Simulation summary

TaTi (space group P4/mmm) by PBE => ΔH<sub>f</sub> 0.12 eV atom⁻¹
AsIn<sub>2</sub>P<sub>2</sub>Sc (space group P-6m2), at 1.5 gigapascals by PBE+D3(BJ) => (V − V<sub>0</sub>)/V<sub>0</sub> -4.282 %
Al<sub>2</sub>NiRh (space group P4/mmm), under uniaxial strain of +2.4% in the [001] direction by r²SCAN => calculated electronic band gap 0.00 eV
AlB<sub>5</sub>N<sub>6</sub> (space group P3m1), under uniaxial strain of -1% in the [1-100] direction by HSE06@PBE => calculated minimum direct band gap 6.044 eV
Ga<sub>2</sub>SrZn<sub>2</sub> (space group Imm2) by PBE => volume per atom 20.9 A^3/atom
CuZn (space group R-3m) by PBE => mean density of states in a window of roughly ±0.2 eV centred on E<sub>F</sub> 0.271 states/eV per atom
NaBiHf2O6 (space group P4/mmm), at 10 GPa by r²SCAN => cell parameter a 3.984 Å, lattice parameter c 8.075 Å, mass per unit volume 8.875 g/cm³, mean nearest-neighbour distance 2.154 Å, d<sub>min</sub>(Hf–first shell) 1.986 Å, maximum first-shell Hf–neighbour separation r<sub>max</sub> 2.051 Å
LiFe2CuO6 (space group R32), on the lattice of LiOs2CuO6 by AM05 => mean density of states in a window of roughly ±0.2 eV centred on E<sub>F</sub> 0.517 states/eV per atom, spin polarization P close to the Fermi level 13.24 %, largest atomic spin magnetic moment 2.337 μB
INZr (space group R-3m), biaxially strained by -1% in the (0001) plane by rev-vdW-DF2 => volume per atom 21.0 A^3/atom
GeSi (space group P3m1), under uniaxial strain of +1% in the [0001] direction by Tersoff (force field) (remark: without LO-TO splitting) => highest-frequency Γ mode without LO–TO splitting 501 cm-1 [experiment: Si0.5Ge0.5 (diamond-type random alloy, Fd-3m): highest zone-centre phonon = 490 cm⁻¹ (film, 300 K, Raman scattering)]
Al<sub>6</sub>CoNi<sub>2</sub> (space group I4/mmm) by SevenNet-0 (machine-learned potential) => G<sub>H</sub> 42.45 GPa, VRH Young's modulus 114.9 GPa, elastic stiffness coefficient c<sub>11</sub> 186.7 GPa, elastic stiffness coefficient c<sub>12</sub> 106.6 GPa, elastic stiffness coefficient c<sub>13</sub> 98.61 GPa, elastic stiffness coefficient c<sub>33</sub> 195.4 GPa
CuAu-ordered AlAs<sub>2</sub>Ga, biaxially strained by +2% in the (001) plane by PBE => calculated electronic band gap 0.61 eV
AuPd (space group P4/nmm) by PBE => calculated electronic band gap 0.00 eV
SnHgS2 (space group R-3m) by LDA (remark: without LO-TO splitting) => highest-frequency Γ mode without LO–TO splitting 215 cm-1
BiRbTl<sub>2</sub> (space group Fm-3m), biaxially strained by +1.6% in the (001) plane by CHGNet 0.3.0 (machine-learned potential) => energy relative to the unstrained structure 0.175 meV atom⁻¹, average in-plane stress (σ<sub>xx</sub> + σ<sub>yy</sub>)/2 (tensile > 0) 0.070 GPa
CoNi<sub>3</sub>Si<sub>8</sub> (space group Cmmm), under uniaxial strain of +1.6% in the [010] direction by GFN1-xTB (tight binding) => energy relative to the unstrained structure 0.180 meV atom⁻¹, longitudinal stress in uniaxial tension (+) or compression (−) 0.215 GPa
face-centered cubic Ni by PBEsol => volume per atom 10.4 A^3/atom [experiment: volume = 10.94 Å³/atom (diffraction)]
Ag<sub>2</sub>AuSc (space group Fm-3m) by PET-MAD-S 1.6 (machine-learned potential) => elastic stiffness coefficient c<sub>11</sub> 83.55 GPa, elastic stiffness coefficient c<sub>12</sub> 104.4 GPa, elastic stiffness coefficient c<sub>44</sub> 65.83 GPa
AgO<sub>2</sub>Y (space group P6<sub>3</sub>/mmc), biaxially strained by -1.5% in the (11-20) plane by PBEsol => volume per atom 15.9 A^3/atom
B2 RuTi (space group Pm-3m) by LDA => incompressibility 249 GPa
Al<sub>2</sub>BGaN<sub>4</sub> (space group P-6m2), at 1 gigapascals by PBE+D3(BJ) => volume per atom 11.7 A^3/atom
Al<sub>3</sub>GaO<sub>6</sub> (space group R-3), biaxially strained by -1% in the (0001) plane by PBEsol => average electron effective mass 0.39 mₑ
Pb2SeTe (space group Pm) by PBE => volume per atom 32.9 A^3/atom
NaPSe<sub>2</sub> (space group C2/m) by HSE06@PBE => calculated electronic band gap 1.15 eV